First-principles data

At the DFT (PBEsol) level, CuZr3Te6 (P21/m) shows a charge-current spin polarization P_j (majority spin positive) of 0.0 %.
According to r2SCAN+rVV10, K2HgSnTe4 (I-42m) has a magnetic moment of 0.00 Bohr magnetons per atom.
According to Boltzmann equation in r2SCAN+rVV10, KLaSe3 (Pmmn) (temperature: 300) has a BTE-calculated mean phonon thermal conductivity κ_ph at room temperature using the r²SCAN functional of 1.19 W m-1 K-1.
At the r2SCAN meta-GGA level, ScAlCO (P6_3mc) shows a volume per atom of 11.6 A^3/atom. Measurements on ScAlCO (R-3m) find a volume of 11.55 Å³/atom (293 K, diffraction).
At the HSE06 hybrid DFT level, Mg3Al2O6 (C2/m) shows a calculated energy band gap of 6.96 eV.
At the r2SCAN meta-GGA level, Ni2Zn3 (P4_132) shows a magnetic moment of 0.00 Bohr magnetons per atom.
According to r2SCAN meta-GGA, Zr5As3P (P6_3/mcm) has an E_form of -1.20 eV atom⁻¹.
At the r2SCAN meta-GGA level, Ca2IrAl (R3m) (wavelength: 633, thickness: 10) shows a C* (CIE L*C*h) of 11, a solar absorptance of a flat surface of 41 %, a luminous transmittance T_lum at a film thickness of 10 nm of 33 % and a spectral bandwidth of optical hyperbolicity of 0.00 eV.
According to r2SCAN meta-GGA, RbPt2Be2 (I4/mmm) has a volume per atom of 19.5 A^3/atom.
According to DFT (PBEsol), ScCuBeP2 (P3m1) has a ρ_ph(300 K) along the most conductive axis of 47.42 μΩ-cm, a resistivity anisotropy ρ_max/ρ_min of 1.08, a resistivity due to phonon scattering at 77 K, calculated with Ziman's formula of 4.48 μΩ-cm, a phonon-limited (1/ρ)(dρ/dT) at room temperature of 0.418 % per K, a Drude relaxation time at room temperature of 33.4 fs and a plasma frequency (PBEsol) of 1.72 eV.
At the r2SCAN meta-GGA level, antiferrodistortive SrTiO3 shows an electron density-of-states effective mass of 2.31 m₀, an electron effective mass in the lightest direction of 0.63 m₀, a largest principal value of the conduction-band effective mass tensor of 0.75 m₀, an interband spacing to the next-higher band at the electron band edge of 0.00 eV, a hole density-of-states effective mass of 5.38 m₀ and a smallest principal effective mass of holes of 1.24 m₀. Measurements on SrTiO3 (I4/mcm) find an electron mass of 1.5 m_e (single crystal, quantum oscillations).
At the r2SCAN meta-GGA level, Zr3V2Sn3B (P6_3/mcm) shows a site magnetic moment (max.) of 2.02 μB, a net magnetization of 0.00 T, a spin polarization ratio at the Fermi energy (absolute value) of 0.0 % and a ferromagnetic stabilization energy relative to the lowest competing magnetic order of -233 meV per magnetic atom.